LAK predicts that rhombohedral ZnLi4P2 (R3m, No. 160) has a density of 2.57 g/cm³.
derived from G0W0 with the Bethe-Salpeter equation (from r²SCAN) gives triclinic ScAlS4H2 (P1, No. 1) a calculated mismatch between the optical gap and 4.4 eV of 0.76 eV.
HSE06 gives hexagonal Al2CaP2 (P63/mmc, No. 194) a calculated least direct gap of 2.46 eV.
r²SCAN gives orthorhombic Sc2BaOF6 (Cmcm, No. 63) a shear modulus of 46 GPa and a Young's modulus of 119 GPa.
r²SCAN+rVV10 predicts that monoclinic AuRbI2Br (C2/m, No. 12) has an energy of formation of -0.8 eV per atom.
r²SCAN predicts that LuYFe3Co (P63mc) has a largest atomic moment of 2.67 μB, a magnetisation of 0.86 T, a size of the spin polarisation at Fermi level of 19 % and a lead of parallel spins over the best other order of 81 meV per magnetic atom.
HSE06 gives TlTaO3 (R3m) a calculated band gap of 1.5 eV.
r²SCAN+U fit to orders, mean field predicts that ilmenite-type MnNiO3 has a mean-field Curie temperature by the fit to orders of 307 K.
r²SCAN+rVV10 predicts that Cs2PbLa2S5 (R3m) has a density of 4.84 g/cm³, an energy above competing phases of 9 meV/atom and a cohesive energy of 4.73 eV/atom.
r²SCAN predicts that hexagonal Cd4BaNa (P63mc, No. 186) has a volume of 27 Å³ per atom.
r²SCAN+U+rVV10 gives RbWCl4 (P4/mmm) a calculated band gap of 2.5 eV.
r²SCAN gives orthorhombic Co7Nb2 (Fmmm, No. 69) a largest atomic moment of 1.79 μB, a magnetisation of 1.04 T, a size of the spin polarisation at Fermi level of 44 % and a lead of parallel spins over the best other order of 40 meV per magnetic atom.
PBEsol+U+V predicts that tetragonal iron(III) antimonate (FeSbO4) (I41md, No. 109) (element: Fe) has a mean U by linear response of 6.35 eV, a mean V to the ligands by linear response of 1.16 eV and a d share of the valence-band top by PBEsol+U+V of 11 %.
HSE06 gives monoclinic Sr2PN3 (Cm, No. 8) a calculated least direct gap of 3.46 eV, a density of 4.70 g/cm³ and an energy above competing phases of 37 meV/atom.
r²SCAN gives monoclinic EuCaSrO3 (C2/c, No. 15) an energy of formation of -3.0 eV per atom.
r²SCAN+U gives rhombohedral FeNaF6 (R-3, No. 148) a volume of 13 Å³ per atom.
r²SCAN+rVV10 predicts that orthorhombic indium(I) chloride (InCl) (Cmcm, No. 63) has a volume of 28 Å³ per atom. Measurements on InCl (P213) find a volume of 29.56 Å³/atom (diffraction).
r²SCAN+rVV10 gives triclinic AgBaF6 (P-1, No. 2) a net moment of 0.0 μB per atom.
r²SCAN gives tetragonal Ir2Mn6N (P4/mmm, No. 123) a largest atomic moment of 3.72 μB, a magnetisation of 0.00 T, a size of the spin polarisation at Fermi level of 0.0 % and a lead of parallel spins over the best other order of -359 meV per magnetic atom.
PBE predicts that monoclinic cesium hexachloroantimonate(V) (CsSbCl6) (C2/c, No. 15) (spin-unpolarized) has a density of 2.81 g/cm³ and a cohesive energy of 2.63 eV/atom.
r²SCAN gives KAuF6 (R-3) a density of 4.98 g/cm³, an energy above competing phases of -124 meV/atom and a cohesive energy of 2.89 eV/atom.
PBE predicts that trigonal AlWTa (P3m1, No. 156) has an energy of formation of -0.1 eV per atom.
r²SCAN+rVV10 predicts that tetragonal TlBr2 (I41/a, No. 88) has an energy of formation of -0.7 eV per atom.
HSE06 gives cubic MoSrF6 (Fm-3m, No. 225) a calculated least direct gap of 2.29 eV.
an optimally tuned hybrid predicts that rhombohedral ScNaS2 (R-3m, No. 166) has a calculated band gap of 3.4 eV.
r²SCAN gives monoclinic Mg4LaNaP4 (P2/c, No. 13) a volume of 22 Å³ per atom.
diffusion Monte Carlo on cohesion (with LDA's fixed nodes, against r²SCAN) gives π-yttrium borate a correction by diffusion Monte Carlo to the cohesive energy of 0.11 eV per atom.
optB86b-vdW predicts that tetragonal AuKSe2 (P4/mbm, No. 127) has a density of 6.03 g/cm³ and an energy above competing phases of -38 meV/atom.
an optimally tuned hybrid with spin-orbit coupling gives cubic cesium hexachloroplumbate(IV) (Cs2PbCl6) (Fm-3m, No. 225) a calculated band gap of 3.8 eV.
r²SCAN+rVV10 predicts that monoclinic TcMoCl7 (C2/m, No. 12) has a calculated least direct gap of 1.35 eV.
r²SCAN+rVV10 predicts that monoclinic BiKO2 (C2/c, No. 15) has a net moment of 0.0 μB per atom.
PBEsol predicts that tetragonal CoCr4As4 (I4/m, No. 87) has a volume of 14 Å³ per atom.